First-principles data

Q: What does HSE06@PBE give for a 2D slab of hexagonal ordered GaTe<sub>0.5</sub>Se<sub>0.5</sub> (space group P6<sub>3</sub>mc, #186) (1 layer)?
A: The computed direct band gap is 1.990 eV.
In experiments on GaTe0.5Se0.5 (alloy, monoclinic, C2/m), the band gap is 1.8 eV (nanostructure, photoluminescence).

Q: What does SevenNet-0 (machine-learned potential) give for a Pb<sub>In</sub> center in rhombohedral indium aluminum oxide InAlO<sub>3</sub> (space group R3c, #161) (1 in 8)?
A: The substitutional energy is 2.2 eV.

Q: What does PBEsol give for the chalcopyrite AgGaSe<sub>2</sub>(110) surface (6.3 Å film)?
A: The computed band gap is 1.4 eV.
Experiment gives bulk AgGaSe2 (chalcopyrite, I-42d) a band gap of 1.83 eV (300 K).

Task: estimate the PBE+D3(BJ) result for monoclinic ordered Hf<sub>0.5</sub>Zr<sub>0.5</sub>S<sub>2</sub> (space group P2/m, #10).
Answer: computed band gap 0.7 eV

Task: estimate the PBE+D3(BJ) result for a sheet of 4H-NbSe2 (space group P-6m2) (2 layers).
Answer: cleavage energy 0.6 J m⁻²

Task: estimate the optB88-vdW result for beta-MoGe2 (space group I4/mmm) (under +1% of biaxial strain in the (001) plane).
Answer: N(E) within ~0.4 eV of E<sub>F</sub> 0.246 states/eV per atom

Q: What does HSE06@PBE give for a 2D slab of orthorhombic ordered W<sub>0.5</sub>Mo<sub>0.5</sub>O<sub>3</sub> (space group Pmn2<sub>1</sub>, #31) (2 layers)?
A: The computed band gap is 2.8 eV.

Task: estimate the vdW-DF-cx result for a 2D slab of trigonal Sc<sub>2</sub>Ge<sub>2</sub>S<sub>5</sub> (space group P-3m1, #164) (2 layers).
Answer: cleavage energy 0.4 J m⁻²

Q: What does mBJ give for a N<sub>O</sub> center (site 5 of 6) in monoclinic lanthanum yttrium oxide La<sub>3</sub>YO<sub>6</sub> (space group Cm, #8) (16.7% N)?
A: The total spin moment m<sub>s</sub> of the cell is 1 Bohr magnetons and the highest spin moment of any atom is 0.554 Bohr magnetons.

Task: estimate the LDA result for the tetragonal intermetallic CaMnZn<sub>2</sub>(100) surface (space group P4/nmm, #129) (4.0 Å film).
Answer: net spin moment 0.8 μB/atom

Task: estimate the revPBE result for the MnP-type NiSi(001) surface (11.0 Å film) (remark: doubtful: it includes the strain energy of another functional's geometry).
Answer: γ<sub>surf</sub> 1.9 J m⁻²

Task: estimate the PBEsol result for Si substituting for N in Ca2NCl (space group R-3m) (1 in 7).
Answer: substitutional energy 4.1 eV